K3Mg2Cl6F (space group I4/mmm) / r2SCAN+rVV10 / hole effective mass in the ab plane: 6.1 m0 / c-axis hole mass m_h,c: 3.5 m0
FeSbTe (space group No. 14) / r2SCAN / average atomic basin volume of iron from Bader analysis: 12.8 Å³ / average atomic basin volume of antimony from Bader analysis: 24.4 Å³ / average atomic basin volume of tellurium from Bader analysis: 26.9 Å³
KMnGa2(PO4)3·2H2O (space group No. 15) / r2SCAN+U / volume: 11.6 Å^3/atom [measured: volume 11.63 Å³/atom (298 K, diffraction)]
La4ZrSn3 (space group I4/mcm) / r2SCAN / bare plasma frequency ω_pl: 2.13 eV / root-mean-square Fermi velocity: 2.75 ×10⁵ m/s / ρ·λ: 33.2 ×10⁻¹⁶ Ω m² / minimum plasma energy ħω_p: 1.83 eV / maximum plasma frequency: 2.64 eV / resistivity–mean free path product along the best axis: 24.4 ×10⁻¹⁶ Ω m²
MgNiAl9 (space group No. 194) / r2SCAN / main component V_zz of the EFG tensor at Mg: -0.10 ×10²¹ V/m² / η of the EFG at Mg: 0.00 / unsigned quadrupole coupling constant (QCC) of Mg: 0.496 MHz / highest-frequency Mg NQR line: 0.149 MHz / main component V_zz of the EFG tensor at Ni: -0.69 ×10²¹ V/m² / η of the EFG at Ni: 0.00
RbCu2I2Br (space group P21/m) / r2SCAN+rVV10 / average atomic basin volume of rubidium from Bader analysis: 29.4 Å³ / average atomic basin volume of copper from Bader analysis: 14.4 Å³ / average atomic basin volume of iodine from Bader analysis: 44.9 Å³ / average atomic basin volume of bromine from Bader analysis: 35.8 Å³
LiPaAt6 (space group No. 5) / r2SCAN+rVV10 / energy above the convex hull: 0.0 meV atom⁻¹ / calculated density: 7.20 g/cm^3 / formation energy per atom including spin-orbit coupling: -0.787 eV atom⁻¹
TaRh2Pd (space group P4/mmm) / r2SCAN / bulk modulus K: 267 GPa
La4CoNi (space group No. 11) / r2SCAN / Co–Ni nearest-neighbor distance: 2.51 Å / La–Co nearest-neighbor distance: 2.55 Å / La–Ni nearest-neighbor distance: 2.60 Å
C2H5CdN3O5S (space group No. 2) / r2SCAN+rVV10 / average atomic basin volume of cadmium from Bader analysis: 14.7 Å³ / average atomic basin volume of carbon from Bader analysis: 8.8 Å³ / average atomic basin volume of oxygen from Bader analysis: 16.7 Å³ / average atomic basin volume of nitrogen from Bader analysis: 13.2 Å³ / average atomic basin volume of hydrogen from Bader analysis: 3.3 Å³ / average atomic basin volume of sulfur from Bader analysis: 3.5 Å³
NiSc6Br10 (space group P-1) / r2SCAN+rVV10 / formation energy from the elements: -1.68 eV atom⁻¹
Y2Pt4In3Si (space group No. 115) / r2SCAN / volume: 20.5 Å^3/atom
La4Bi2PS (space group No. 74) / r2SCAN+rVV10 / optical dielectric constant (real part, 633 nm): 7.2 / dielectric loss factor ε″ at 633 nm wavelength: 7.0
CaIrZnIn (space group No. 36) / r2SCAN / bare plasma frequency ω_pl: 4.21 eV / root-mean-square Fermi velocity: 5.08 ×10⁵ m/s / ρ·λ: 16.0 ×10⁻¹⁶ Ω m² / minimum plasma energy ħω_p: 2.07 eV / maximum plasma frequency: 5.03 eV / resistivity–mean free path product along the best axis: 10.8 ×10⁻¹⁶ Ω m²
Ra3In2O6 (space group I4/mmm) / r2SCAN / electron band mass: 0.31 m0
Rh5Zn2SnB2 (space group P4/mbm) / r2SCAN / theoretical energy gap: 0.00 eV